Calculated properties

With r2SCANh, we obtain for CdAsP (C2) a mean atomic volume of 23.7 Å³ per atom.

With optB88-vdW, we obtain for AlPd6Te (P4/mmm) a mean atomic volume of 16.3 Å³ per atom.

With PBEsol, we obtain for LuCoGa5 (P4/mmm) (uniaxially strained by +1.6% along [110]) a mean atomic volume of 16.3 Å³ per atom.

Calculations on Na2CdSiSeS3 (P2) with PBEsol yield a mean atomic volume of 21.1 Å³ per atom.

Calculations on IrRh6In (P4/mmm) (uniaxially strained by +1.5% along [001]) with r2SCAN+SOC yield a mean atomic volume of 14.6 Å³ per atom.

Measurements on InBi (P4/nmm) find a volume of 29.88 Å³/atom (diffraction). Calculations on InBi (P4/nmm) with mBEEF yield a mean atomic volume of 31.0 Å³ per atom.

With PET-MAD-S 1.6 (machine-learned potential), we obtain for SrMg2Au2Al2 (R-3m) a mean atomic volume of 22.2 Å³ per atom.

Calculations on Pb2HfSnO6 (Fm-3m) with PBEsol yield a mean atomic volume of 13.7 Å³ per atom.